Calculations on rhombohedral double perovskite Ba2BiSbO6 with AM05 yield a volume per atom of 16.0 Å3/atom. In the lab, it shows a volume of 15.66 Å³/atom (diffraction).
Calculations on Sn2AlNbO6 in Pmm2 with GGA-PBEsol (remark: doubtful: it relaxed to a cell whose proportions differ from the given one's by over 8%) yield a volume per atom of 12.2 Å3/atom.
With rSCAN, we obtain for Sr2Sc in I4/mmm a volume per atom of 42.3 Å3/atom.
Calculations on BaSr2Mg6N6 in P-31m with mBEEF yield a volume per atom of 14.8 Å3/atom.
Calculations on GeHfO3 in R3m with r²SCAN yield a volume per atom of 13.9 Å3/atom.
Calculations on rock-salt scandium monosulfide (ε_[001] = -1.5%, uniaxial) with optB86b-vdW yield a volume per atom of 17.2 Å3/atom. In experiments on unstrained ScS (Fm-3m), the volume is 17.23 Å³/atom (diffraction).
With r²SCAN, we obtain for Ti2Rh in I4/mmm (-1.2% (001) biaxial strain) a volume per atom of 15.0 Å3/atom.
Calculations on RhPtNiAl3 in P3m1 (-3% biaxial strain in the (0001) plane) with MACE-MPA-0 (machine-learned potential) yield a volume per atom of 13.1 Å3/atom.
With MACE-MPA-0 (machine-learned potential), we obtain for AgCuMgSnTe4 in I-4 (-2% uniaxial strain along [001]) a volume per atom of 32.5 Å3/atom.
Calculations on Pb2CdSe3 in P-3m1 with LDA yield a volume per atom of 25.3 Å3/atom.
With r²SCAN, we obtain for Zr3C2Si in P6_3/mmc a volume per atom of 15.2 Å3/atom.
With HSE, we obtain for La2RhTe in R-3m a volume per atom of 30.1 Å3/atom.